| Crystal | Space group | Case | expt. | Functional | Remark | Formation energy from the elements [eV per atom] |
|---|---|---|---|---|---|---|
| ZnHg<sub>3</sub>Cd<sub>2</sub>Te<sub>6</sub> | P3m1 | P3m1 order with 30% unlike pairs | - | PBEsol | - | -0.25 |
| SnGe2S3 | P-3m1 | - | - | rSCAN | doubtful: it includes the strain energy of another functional's geometry | -0.22 |
| alpha-cristobalite SiO<sub>2</sub> | - | - | formation enthalpy = -909.5 kJ/mol (α-cristobalite, 298 K) | WC | doubtful: it includes the strain energy of another functional's geometry | -2.77 |
| InGaSe2 | I222 | - | - | PBEsol | doubtful: it includes the strain energy of another functional's geometry | -0.39 |
| BiHg<sub>2</sub> | Fd-3m | - | - | PBE | - | 0.21 |
| Sc<sub>2</sub>Ge<sub>3</sub>S<sub>6</sub> | R3m | - | - | rev-vdW-DF2 | - | -1.10 |
| Ga<sub>2</sub>SrP<sub>2</sub> | P6<sub>3</sub>/mmc | - | - | vdW-DF-C09 | - | -0.72 |
| Al<sub>2</sub>SeS | P-6m2 | - | - | PBEsol+D3 | doubtful: it includes the strain energy of another functional's geometry | -0.78 |
| WC-type HfN | - | - | HfN (Fm-3m): formation enthalpy = -369.3 kJ/mol, or -1.914 eV/atom (298 K) | PET-MAD-S 1.6 (machine-learned potential) | - | -1.55 |
| Sr<sub>8</sub>Rb<sub>2</sub>Si<sub>3</sub>S<sub>5</sub> | Fmm2 | - | - | r2SCAN | - | -1.14 |
| Pd4SiGe | P-6m2 | - | - | optB86b-vdW | doubtful: it includes the strain energy of another functional's geometry | -0.43 |
| AlIn<sub>2</sub>N<sub>2</sub>As | Pm | - | - | PBEsol | - | -0.13 |
| Lu12FeNi2Ga2 | I4/mmm | - | - | PBE | - | -0.30 |
| V<sub>3</sub>Ba<sub>4</sub>O<sub>10</sub> | Fmm2 | - | - | PBE+U | - | -2.91 |
| Pb<sub>2</sub>Ge<sub>3</sub>Si<sub>3</sub> | Cm | - | - | PBEsol | - | 0.20 |
| SrBaF<sub>2</sub>Cl<sub>2</sub> | R-3m | - | - | PBE | - | -3.03 |
| ReSTe | P-6m2 | - | - | r2SCAN | doubtful: it includes the strain energy of another functional's geometry | -0.03 |
| Bi₂AlFeO₆ | Amm2 | - | - | PBE | - | -1.62 |
| Al<sub>2</sub>GaMn<sub>2</sub>Ge | P4mm | - | - | PET-OMat-S (machine-learned potential) | - | -0.21 |
| Zn<sub>7</sub>S<sub>4</sub>Se<sub>3</sub> | R3m | R3m order with 14% unlike pairs | - | PBE | doubtful: it includes the strain energy of another functional's geometry | -0.74 |
| SiGe5Sb8 | Pm | - | - | PBEsol | - | 0.29 |
| Fe<sub>2</sub>SmSiC | Cmcm | - | - | PBE | - | -0.47 |
| VMnRbO<sub>4</sub> | R-3 | - | - | PBE+U | - | -2.34 |
| CrP | F-43m | - | CrP (Pnma): formation enthalpy = -124 kJ/mol, or -0.643 eV per atom (give or take 0.044, at 298 K, by chemical transport) | MACE-MPA-0 (machine-learned potential) | - | 0.05 |